* ZnSnGeO5 (space group C2/c): DFT (r2SCAN) V/N 13.0 Å^3/atom
* YTaPb (space group P4/nmm, tetragonal): AM05 V/N 23.7 Å^3/atom
* HfZrMo4O16 (space group Pm): DFT-PBEsol V/N 17.9 Å^3/atom
* CaMnF6 (space group C2/m): DFT-PBEsol V/N 15.3 Å^3/atom
* Cs₂MnF₄ (space group I4/mmm, tetragonal): DFT (r2SCAN) V/N 19.7 Å^3/atom
* TaPtSe₃Te (space group Cm, monoclinic): rev-vdW-DF2 V/N 23.4 Å^3/atom
* SiS₂ (space group C222₁, orthorhombic): DFT (r2SCAN) V/N 24.0 Å^3/atom; vs measured: SiS2 (I-42d): volume = 21.34 Å³/atom (diffraction)
* MnCo₂Ge (space group Fm3̄m, cubic), -0.8% biaxial strain in the (001) plane: PET-OMat-S (machine-learned potential) V/N 11.7 Å^3/atom